DFT results

We ran HSE06 hybrid DFT on Rb2CuNiCl6 (I4/mmm) and found that its computed lowest direct bandgap is 2.52 eV.

We ran r2SCAN meta-GGA on Hf3MnAl3Si2 (P-62m) and found that its bulk elastic modulus is 136 GPa.

We ran r²SCAN+U+rVV10 on CrSn2F6 (C2/c) and found that its average volume per atom is 14.6 Å^3/atom.

When ScPd3Ga2 (P63/mmc) is calculated with r2SCAN meta-GGA, the unscreened plasma frequency is 4.86 eV, the rms band velocity at the Fermi level is 5.84 ×10⁵ m/s, the λ × ρ0 is 13.1 ×10⁻¹⁶ Ω m², the minimum plasma frequency is 3.52 eV, the max. plasma freq. is 5.40 eV and the electrical resistivity times electron mean free path (ρ·λ) for transport along the best axis is 11.0 ×10⁻¹⁶ Ω m².

When GeNTe (Cm) is calculated with r²SCAN+rVV10, the computed lowest direct bandgap is 1.88 eV and the computed Eg^SOC is 1.14 eV.

We ran r2SCAN meta-GGA on PtAgAu4 (Cmmm) and found that its mean imaginary dielectric constant ε₂ due to interband transitions at wavelengths of 800 to 2500 nm is 27.

When C12H10Cl2N2O4Pd (P-1) is calculated with r²SCAN+rVV10, the average volume per atom is 10.6 Å^3/atom. In the lab, it shows a volume of 11.43 Å³/atom (295 K, diffraction).

We ran r2SCAN meta-GGA on Zr4Cu3As8 (P-4m2) and found that its L* is 78, its color coordinate a* is 0.00, its CIE 1976 b* coordinate is 6 and its CIELAB chroma C* is 6.

We ran r²SCAN+rVV10 on CdSe (Pm-3n) and found that its energy offset between the first and second valence bands is 0.00 eV.

When YZnF5 (C2/c) is calculated with r2SCAN meta-GGA, the bulk elastic modulus is 97 GPa.

We ran r²SCAN+rVV10 on BaCaIr2Si2 (P4mm) and found that its shear modulus G is 36.8 GPa, its modulus of elasticity in tension is 87.0 GPa, its Poisson ratio is 0.18, its ρ is 7.28 g/cm³, its K is 25.5 GPa and its universal elastic anisotropy (AU) is 5.3.

When the Mössbauer signal from 121Sb nuclei in Y4SbAsS2 (P2/m) is calculated with r2SCAN meta-GGA, the antimony isomer shift referenced to InSb is 1.66 mm/s, the Sb quadrupole coupling constant is -0.93 mm/s, the zz component of the Sb electric-field-gradient tensor in its principal axis system is 2.11 ×10²¹ V/m² and the Sb quadrupolar asymmetry parameter ηQ is 0.28.

We ran r2SCAN meta-GGA on PtGaS (P21) and found that its hole eff. mass (a direction) is 0.17 m0, its hole effective mass along [010] is 0.56 m0 and its hole effective mass mh* normal to the (001) plane is 1.1 m0.

When Rb2SbBr6 (Fm-3m) is calculated with r²SCAN+rVV10, the zz component of the Rb electric-field-gradient tensor in its principal axis system is 0.00 ×10²¹ V/m², the zz component of the Sb electric-field-gradient tensor in its principal axis system is 0.00 ×10²¹ V/m², the zz component of the Br electric-field-gradient tensor in its principal axis system is 36.9 ×10²¹ V/m², the Br quadrupolar asymmetry parameter ηQ is 0.00, the magnitude of CQ(Br) is 275 MHz and the highest zero-field quadrupole resonance frequency of the Br nuclei is 138 MHz.

When Li3AuO2 (P42/mnm) is calculated with r2SCAN meta-GGA, the m* of holes parallel to the (001) plane is 3.1 m0 and the hole effective mass along the c axis is 3.2 m0.

We ran r2SCAN meta-GGA on CaFeAl4 (Pmma) and found that its Ca-3d N(EF) per eV per Ca atom is 0.20, its Fe-3d N(EF) per eV per Fe atom is 0.68 and its Al-3p N(EF) per eV per Al atom is 0.17.